First-principles data

* Nb3Ta3C2B4 (P-3m1): r2SCAN formation enthalpy -0.69 eV/atom
* fcc aluminum, at a pressure of 3 GPa: r2SCAN density of states within about 0.2 eV of the Fermi energy 0.345 states/eV per atom, Fermi velocity averaged over the Fermi surface 15.29 10⁵ m/s, melting point 1277 K [measured: Al (cubic, Fm-3m) at ambient pressure: melting point = 660 °C]
* Bi2GaTl (P4/mmm): PBEsol mean atomic volume 27.4 Å³/atom
* VTiSi2 (Cmmm): PET-MAD-S 1.6 (machine-learned potential) lowest zone-centre optic mode frequency (negative when imaginary) 106.5 1/cm
* HfGeSi2O8 (I-4m2): MS2 (remark: doubtful: it includes the strain energy of another functional's geometry) formation enthalpy -2.64 eV/atom
* Hf2As2S (P-3m1): PBEsol (remark: without LO-TO splitting) top zone-centre optical mode 290 1/cm
* TaLi3Se2Te2 (F-43m): PBEsol formation enthalpy -0.78 eV/atom
* GaNiSr2F9 (P21): PBE+U lattice parameter a 5.598 Å, lattice parameter b 7.494 Å, c 8.693 Å, angle between the a and c axes of the conventional cell 92.40 deg
* Zr2Hf2C3N (R-3m), biaxial ε∥ = -2.4%, (0001) plane: PBEsol relative change in the (0001) interplanar spacing 1.337 %
* AlScLu2O6 (I4/m), at a pressure of 3 GPa: SevenNet-0 (machine-learned potential) mean atomic volume 10.9 Å³/atom
* Pb2SnTiO6 (P4/mmm): r²SCAN+rVV10 (remark: doubtful: the differences between the cells may be largely numerical noise or rounding) electron effective mass m* 0.78 m₀
* Mn2FeNi (P2/m): PBE (remark: doubtful) shortest Ni nearest-neighbour distance 2.506 Å, maximum distance from Ni to its first-shell neighbors 2.527 Å
* Zr2HfLi (Pmm2): LDA calculated VBM–CBM gap 0.00 eV
* NbVCN (P3m1): PET-OMAD-S (machine-learned potential) arithmetic mean of the Voigt and Reuss shear moduli 177.4 GPa, Young's modulus E in the Hill approximation 442.2 GPa, elastic modulus C11 501.9 GPa, elastic modulus C12 154.5 GPa, elastic modulus C13 160.6 GPa, elastic modulus C33 687.8 GPa
* Ru3PbO8 (Cmmm), -1.5% biaxial strain in (001), no Poisson relaxation: PBEsol density of states within about 0.4 eV of the Fermi energy 0.554 states/eV per atom
* SnMnLa2O6 (C2/m), uniaxially strained by -1% along [100]: PBEsol largest on-site spin moment 3.970 μ_B, ΔE vs. the undeformed cell 0.607 meV atom⁻¹, uniaxial tensile stress (negative in compression) -1.390 GPa
* Cs2ClI (R-3m): PBE electron effective mass m* 0.36 m₀
* α-molybdenum digermanide, uniaxially strained by +2.4% along [100]: PBEsol maximum distance from Mo to its first-shell neighbors 2.859 Å, mean strain normal to the load axis -0.561 %
* Ti2Ta3NbN6 (P-6m2), on the lattice of Hf2Ta3NbN6: PBEsol density of states within about 0.4 eV of the Fermi energy 0.366 states/eV per atom
* Mn2BiSbO6 (R3), spin polarization neglected: PBEsol (remark: doubtful) energy referenced to the solution from a ferromagnetic initial guess 1001 meV per Mn atom
* SiGeO4 (P1), P1 atomic arrangement with 50% mixed pairs: PBEsol density ρ 2.896 g cm⁻³, mean distance to the closest neighbouring atom 1.664 Å, lattice parameter a 5.136 Å, lattice parameter b 8.734 Å, c 9.676 Å
* face-centered cubic nickel: r2SCAN density of states within about 0.2 eV of the Fermi energy 1.287 states/eV per atom, Fermi velocity averaged over the Fermi surface 3.423 10⁵ m/s, spin polarization P close to the Fermi level -77.59 %, largest on-site spin moment 0.721 μ_B [measured: ordered moment = 0.62 μB (for Ni, neutron scattering)]
* Ta2AsP (Imm2), uniaxial [010] strain of +1%, laterally clamped: RPBE density of states within about 0.2 eV of the Fermi energy 0.141 states/eV per atom
* cubic magnesium stannide, at a pressure of 2 GPa: PBE lowest zone-centre optic mode frequency (negative when imaginary) 198.3 1/cm